spinel CdCr2O4, FM spin arrangement
functional: DFT (PBE)
net magnetic moment: 0.86 μB/atom

S (P3121), +1.5% biaxial strain in the (0001) plane
functional: revPBE+D3
energy relative to the unstrained cell: 0.769 meV/atom
mean in-plane stress, positive in tension: 0.295 GPa

yttrium scandium nitride (YSc2N3) (P-3m1)
functional: DFT (PBE)
remark: without LO-TO splitting
highest zone-center phonon frequency: 604 cm-1

Fe3Rh intermetallic (R-3m)
functional: MACE-MPA-0 (machine-learned potential)
bulk modulus: 193 GPa

tantalum molybdenum sulfide (TaMo3S8) (P-6m2), (0001) in-plane biaxial strain of +3%
functional: PBE+D3(BJ)
density of states within about 0.4 eV of the Fermi level: 0.182 states/eV per atom
energy relative to the unstrained cell: 25.49 meV/atom
mean in-plane stress, positive in tension: 7.522 GPa

Ba2PCl (R-3m)
functional: HSE06@PBE
theoretical smallest direct gap: 1.823 eV

hafnium niobium nitride (Hf4NbN5) (I4/mmm)
functional: DFT (PBEsol)
volume: 11.2 Å³/atom

In6NAs5 (P3m1)
functional: DFT (PBE)
volume: 27.5 Å³/atom

Ag2PdAl (P3m1), at 2.5 GPa
functional: DFT (PBEsol)
volume: 15.4 Å³/atom

ordered In0.5Al0.5Te (R-3m), -2.4% [11-20] uniaxial strain
functional: DFT (PBE)
volume: 29.0 Å³/atom

M-type LuTaO4 (C2/c)
functional: DFT (PBEsol)
volume: 11.8 Å³/atom
experiment: LuTaO4 (P2/c): volume 11.92 Å³/atom (diffraction)

FeTeS (P2_1/c), -1% [010] uniaxial strain
functional: PET-OMAD-S (machine-learned potential)
energy relative to the unstrained cell: 1.079 meV/atom
uniaxial stress, positive in tension: -2.105 GPa